formula; symmetry; case; theory; remark; result; expt.
CuAgAl2O4; P2/m; -; HSE06; -; ΔH_mix relative to CuAlO₂ (R-3m) and AgAlO₂ (R-3m) 15.20 meV atom⁻¹; -
CdHg₆SeTe₆; Imm2, no. 44; neutral antisite Se on the Hg sublattice (Se_Hg) (site 3 of 3), 28-atom supercell, referenced to the pure elements; r2SCAN+D4; -; formation enthalpy 1.40 eV; -
ZnIn2S4; P63mc; sheet, 1 layer; LDA; doubtful; workfunction 6.70 eV; -
SrMg₄Ag₂(001) surface; P4₂/mnm, no. 136; 6.8-Å-thick slab; HSE12s; -; computed energy band gap 0.00 eV; -
YAuO₂; P6₃/mmc, no. 194; La-on-Y substitution (La_Y), site fraction 1/8; r²SCAN; -; "lattice constant a 3.596 Å; c lattice constant 12.04 Å; ⟨d_NN⟩ (dopant site, 6-fold coordination) 2.401 Å; ΔV/V (per-atom volumes) 2.122 %"; -
Sn₂BiTaO₆; R3, no. 146; Ga-on-Sn substitution (Ga_Sn) (site 2 of 2), site fraction 1/8; rMS-RPBEl; doubtful: it includes the strain energy of another functional's geometry; substitution energy 0.88 eV; -
SiTe; Cmc21; sheet, 3 layers; r2SCAN+D4; -; energy of cleavage 0.25 J/m^2; -
Fe₃Co₃Pt₂Ni₂(110) surface; P4mm, no. 99; 3.9-Å-thick slab; HSE06; doubtful: it includes the strain energy of another functional's geometry; surface energy γ 2.17 J/m^2; -
Rh₄P₄SeS₃; R3, no. 146; -; BEEF-vdW; -; "hole conductivity effective mass (directional harmonic mean) 0.454 m₀; median of the optical transition energies 3.022 eV; ΔH_mix relative to RhPSe (P213) and RhPS (P213) 11.03 meV atom⁻¹"; -
orthorhombic silver indium sulfide(100) surface; -; 14.0-Å-thick slab; vdW-DF2; doubtful: it includes the strain energy of another functional's geometry; surface energy γ 0.44 J/m^2; -
Al₅P₄Sb; I-4, no. 82; -; r2SCAN+rVV10; -; "computed max. energy gap near E_F 1.672 eV; computed electronic gap between occupied and empty levels 1.672 eV"; -
Sr₈BiSb₂AsBr₄; Pm, no. 6; -; HSE06; -; ΔH_mix relative to Sr₄SbAsBr₂ (P21/m) and Sr₄BiSbBr₂ (P21/m) 3.594 meV atom⁻¹; -
Na3Bi; P-3c1; (10-11) surface, 10.3 Å film; HSE12s+SOC; doubtful: the gap is so narrow that the bands may be crossed or inverted; computed energy band gap 0.11 eV; Na3Bi (P63/mmc): band gap = 0.3 eV (film, 2 layers, 5 K, scanning tunnelling spectroscopy)
nickel diselenide; P-3m1, no. 164; 2D form, 2 layers thick; rVV10; -; D(E) averaged from about 0.2 eV below to about 0.2 eV above E_F 0.503 states/eV per atom; -
SrSnO3; R-3c; Ag substituting for Sr, 25% Ag; PBEsol+D3(BJ); doubtful: the cells may differ in a second way, such as a distortion that only some of them made, so their differences needn't come from the stated change; "computed max. energy gap near E_F 0.884 eV; computed electronic gap between occupied and empty levels 0.306 eV"; undoped SrSnO3 (Pnma): band gap = 3.9 eV (powder, 295 K, UV-Vis-NIR reflectance)
WMoGe₂Si₂; Amm2, no. 38; -; HISS; -; D(E) averaged from about 0.2 eV below to about 0.2 eV above E_F 0.051 states/eV per atom; -
HfZr4BN4; Cm; -; PBEsol; -; computed energy band gap 0.00 eV; -
CdBi₂S₄; C2/m, no. 12; -; HSE06; -; computed energy band gap 2.06 eV; -
Hg₇ZnSe₃Te₅; Cm, no. 8; -; PBEsol+D3; -; computed electronic gap between occupied and empty levels 0.000 eV; -
yttrium indium oxide(100) surface; Pnma, no. 62; 11.6-Å-thick slab; r²SCAN; -; ionisation energy 6.08 eV; -
AuCu₂Zn; Pmm2, no. 25; -; PBEsol; -; formation enthalpy -0.10 eV per atom; -
Mg₂ZnS₂Se(110) surface; Cmc2₁, no. 36; 6.0-Å-thick slab; vdW-DF-cx; -; ionisation energy 6.24 eV; -
Li5CuO4; C2/m; -; G0W0+BSE; -; median of the optical transition energies 7.201 eV; -
GaAlAsSb; R3m; -; HSE03; -; computed energy band gap 0.31 eV; -
lanthana(0001) surface; R-3c, no. 167; 10.3-Å-thick slab; HISS+SOC; -; computed energy band gap 3.31 eV; bulk La2O3 (P-3m1): band gap = 6.0 eV (approximate)
IrGe₄; P3₁21, no. 152; Ca-on-Ir substitution (Ca_Ir), site fraction 1/6; PBEsol; -; substitution energy 2.18 eV; -
VPd₇(100) surface; I4/mmm, no. 139; 5.8-Å-thick slab; r2SCAN+rVV10; -; computed energy band gap 0.00 eV; -
Co₂AgAl₃(110) surface; P4/mmm, no. 123; 4.0-Å-thick slab; PBEsol; -; net magnetization 0.21 μB per atom; -
MgPtSn; P-62m, no. 189; -; r²SCAN; -; cell volume per atom 19.2 A^3/atom; -
Ba₂PdGe; R3m, no. 160; -; PET-MAD-S 1.6 (machine-learned potential); without LO-TO splitting; top zone-centre optical mode 160 1/cm; -
SrHN(110) surface; I4mm, no. 107; 10.6-Å-thick slab; PBEsol; -; electron affinity χ 1.31 eV; -
Cr₂AgS₄; C2/m, no. 12; -; HSE12; -; net magnetization 0.72 μB per atom; -